First-principles data

Compound  Space group  experimental value  Method  K_0 [GPa]
chalcopyrite MgSnP₂  -  -  DFT-r2SCAN  63
MgIn₂GeN₄  I4̄2m  -  DFT-r2SCAN  149
Ca₂Sn₃O₈  C2/m  -  DFT-r2SCAN  122
Sc3ReO  C2/m  -  DFT-r2SCAN  132
GdIr₂Si₂  P4/nmm  -  DFT-r2SCAN  191
Co3Ir2  C2/m  -  DFT-r2SCAN  214
MgZnS₂  Pna2₁  -  DFT-r2SCAN  68
InNbO3  R-3  -  DFT-r2SCAN  29
double perovskite Ba₂YBiO₆  -  -  DFT-r2SCAN  128
Bi₂SeS₂  R3̄m  -  r2SCAN+D4  32
Sc₄ZrO  C2/c  -  DFT-r2SCAN  84
perovskite strontium hafnium sulfide  -  -  DFT-r2SCAN  79
antiperovskite Ti₃AlC  -  bulk modulus = 140.4 GPa (powder)  DFT-r2SCAN  163
CuGe₂As₃  Cc  -  r2SCAN+rVV10  75
Ti3VC4  Cmmm  -  DFT-r2SCAN  278
Ti₂Sn₃  Cmce  -  DFT-r2SCAN  95